Calculated properties

DFT (r2SCAN) predicts that hexagonal Ca3TiCAs2 [P-6m2, No. 187] has a volume of 23 A^3/atom.
PET-OMat-S (machine-learned potential) gives Fe2CoCu [P4/mmm] a volume of 12 A^3/atom.
DFT-PBEsol gives orthorhombic NaNbO3 [Amm2, No. 38] a volume of 12 A^3/atom. Experimentally, NaNbO3 (Pbcm) has a volume of 11.88 Å³/atom (diffraction).
PET-OMat-S (machine-learned potential) gives Ca3Cu2O4Cl2 [I4/mmm] (+2.4% uniaxial strain along [001]) a volume of 15 A^3/atom.